First-principles data

δ-WN (space group P-6m2), Al substituting for W, 1 in 18 by PBEsol => density of states within about 0.4 eV of the Fermi level 0.476 states/eV per atom
MgZnGa (space group P-6m2), In substituting for Zn, 1 in 12 by r2SCAN => lattice constant a 4.353 Å, lattice constant c 3.234 Å, change in volume per atom 1.597 %
NiAgIn$_2$ (space group Imm2, No. 44) by PBEsol => density of states within about 0.2 eV of the Fermi level 0.420 states/eV per atom, mean Fermi velocity 7.611 10⁵ m/s
Ba$_2$F$_2$BrI (space group P4mm, No. 99), Vac$_{Br}$ (q = 0) center, 24 atoms per supercell, pure elements as reference by r2SCAN => defect formation energy 4.54 eV
FeIr4Al3 (space group P4/mmm), neutral Al vacancy (site 2 of 3), 32-atom cell, from the pure elements by PBEsol => defect formation energy 2.58 eV
C15 YbAl$_2$, Cd$_{Al}$ center, 1/16 substitution by HSE06 (remark: doubtful: it includes the strain energy of another functional's geometry) => substitution energy 0.38 eV
Sr$_4$O$_3$ (space group P$\bar{4}$3m, No. 215) by AM05 => calculated band gap 0.41 eV
CaGeO3 perovskite (space group Pnma) by HSE06 => volume 10.3 Å³/atom; vs experimental value: volume = 10.32 Å³/atom (diffraction)
(010)-oriented MgHf$_5$N$_6$ surface (space group C2/m, No. 12), film thickness 9.5 Å by BEEF-vdW => calculated band gap 0.00 eV
HfAu2 (space group I4/mmm), neutral Hf vacancy, 27-atom cell by r2SCAN => density of states within about 0.4 eV of the Fermi level 0.292 states/eV per atom
MgAgInSe$_2$S (space group Cm, No. 8) by N12 => volume 25.7 Å³/atom
(101)-oriented Na$_2$PdH$_4$ surface (space group I4/mmm, No. 139), film thickness 12.3 Å by LDA (remark: doubtful: it includes the strain energy of another functional's geometry) => surface energy 0.25 J/m2